r2SCAN+SOC predicts that SnGe (P6₃mc) has a formation enthalpy of 0.05 eV per atom.
DFT-r2SCAN gives InGa5P3As3 (P3m1) a directionally averaged hole effective mass (harmonic mean) of 0.180 mₑ.
PET-OMat-S (machine-learned potential) gives 27R-silicon carbide a volume of 10.5 A^3/atom. Experimentally, it has a volume of 10.34 Å³/atom (27-layer polytype, diffraction).
HSE06@PBE gives LiAgGeO3 (Pmm2) (-1% uniaxial strain along [001]) a calculated Eg of 1.90 eV.
CHGNet 0.3.0 (machine-learned potential) gives NiPtFe₂ (Pmm2) (-1% isotropic strain within the (010) plane) a volume of 12.4 A^3/atom.
PBE+D3(BJ) gives MgZn4O5 (R-3m) (+3.38% shear strain between [0001] and [11-20]) (remark: doubtful) a directionally averaged hole effective mass (harmonic mean) of 1.110 mₑ.
DFT (LDA) predicts that GaNiAs (F-43m) has a bulk modulus of 133 GPa.
DFT-r2SCAN gives In2Ag3Sn2 (C2/m) (+2.25% shear strain between [100] and [010]) a calculated Eg of 0.00 eV.
PET-OMat-S (machine-learned potential) predicts that MoKCsF₆ (F-43m) (remark: without LO-TO splitting) has a top zone-centre optical mode of 559 cm^-1.
DFT-r2SCAN predicts that GaAl3Sb4 (Amm2) has a bulk modulus of 55 GPa.
PBE0@PBE gives NbTaLi₂O₆ (P4/mmm) a calculated Eg of 4.25 eV.
DFT-PBEsol gives In₅P₃As₂ (Imm2) a unit cell dimension a of 4.217 Å, a cell length b of 21.08 Å, a cell length c of 5.952 Å, a mass density of 5.126 g/cm³ and an avg. NN distance rNN of 2.562 Å.